DFT results

## ordered AlP0.8As0.2(100) surface (I-4), film thickness 8.7 Å
GGA-PBEsol results
ionization energy: 5.26 eV

## CoNiSi4 (R-3m), neutral V_Si (4-fold site), 24-atom host supercell
GGA-PBE results
D(E) averaged from about 0.4 eV below to about 0.4 eV above EF: 0.328 states/eV per atom

## InGaSeTe (P-6m2), Bi_Se, x_Bi = 25%
PBE+D3 results
remark: doubtful
net spin magnetisation per cell: 0.187 μB
max. atomic spin moment ms: 0.159 μB

## Ir3Te4Se4 (P-1), P substituting for Se (3-fold site), 1 in 12
GGA-PBEsol results
unit-cell edge length a: 6.079 Å
lattice parameter b: 6.131 Å
unit-cell edge length c: 6.256 Å
average distance from the impurity site to the 3 nearest atoms: 2.414 Å
volume change per atom: -0.768 %

## SnGeSeTe (Cm)
DFT-LDA results
calculated bandgap: 0.24 eV

## Sn5ZnO6 (Pm), freestanding sheet, 1 monolayer
r²SCAN+D3(BJ) results
remark: doubtful
mh* (harmonic average over directions): 2.441 m_e

## IrBr3 (C2/m), freestanding sheet, 1 monolayer
HSE06@PBE results
ionization energy: 6.59 eV

## TiSiC2(10-10) surface (P6_3mc), film thickness 8.4 Å
GGA-PBEsol results
ionization energy: 5.02 eV

## Ba2ZrPbO6 (Fm-3m), La_Ba, 1/8 substitution
vdW-DF-C09 results
remark: doubtful: it includes the strain energy of another functional's geometry
substitutional energy: 0.10 eV

## Pt2Cu3 (R-3m)
GGA-PBEsol results
formation energy: -0.05 eV/atom

## GaS, Si substituting for Ga in a sheet, 1 in 18
GGA-PBE results
remark: doubtful
workfunction: 3.74 eV

## In2GaAlP4 (Cm), (010) surface, 4.0 Å film
GGA-PBEsol results
calculated smallest direct gap: 2.056 eV

## C40 TaGe2(0001) surface, film thickness 6.7 Å
rev-vdW-DF2 results
remark: doubtful: it includes the strain energy of another functional's geometry
specific surface energy: 2.02 J/m²

## α-Gd(0001) surface, film thickness 8.7 Å
WC results
max. atomic spin moment ms: 7.269 μB

## WTeS (C2/m), freestanding sheet, 2-layer slab
PBE+D3(BJ) results
calculated bandgap: 0.95 eV

## SnSSe (P3m1), Te substituting for Se (site 2 of 3), 1 in 12
PBEsol+D3(BJ) results
remark: doubtful: it includes the strain energy of another functional's geometry
substitutional energy: 0.66 eV

## Ga2TeSe (R3m), sheet, 1 layer
PBE0@PBE results
calculated bandgap: 2.65 eV
lab value: GaTe0.5Se0.5 (alloy, monoclinic, C2/m): band gap 1.8 eV (nanostructure, photoluminescence)

## SnPtSe4 (P-3m1)
rev-vdW-DF2 results
D(E) averaged from about 0.4 eV below to about 0.4 eV above EF: 0.144 states/eV per atom

## SiC (Iba2)
DFT-LDA results
mixing energy relative to Si and C in the Ia-3 structure: 3.673 meV atom⁻¹

## RhCu(11-20) surface (P-6m2), film thickness 8.0 Å
GGA-PBEsol results
remark: doubtful: it includes the strain energy of another functional's geometry
specific surface energy: 2.16 J/m²

## Ir (Cmcm)
DFT-LDA results
D(E) averaged from about 0.4 eV below to about 0.4 eV above EF: 1.175 states/eV per atom

## CuInTe2(11-20) surface (P3m1), film thickness 8.8 Å
GGA-PBE results
CBM depth below vacuum: 4.27 eV

## InGaS3 (Cm)
r2SCAN meta-GGA results
remark: doubtful: it includes the strain energy of another functional's geometry
formation energy: -0.77 eV/atom

## BeTe (F-43m), (110) surface, 17.8 Å film
r²SCAN+D4 results
CBM depth below vacuum: 3.44 eV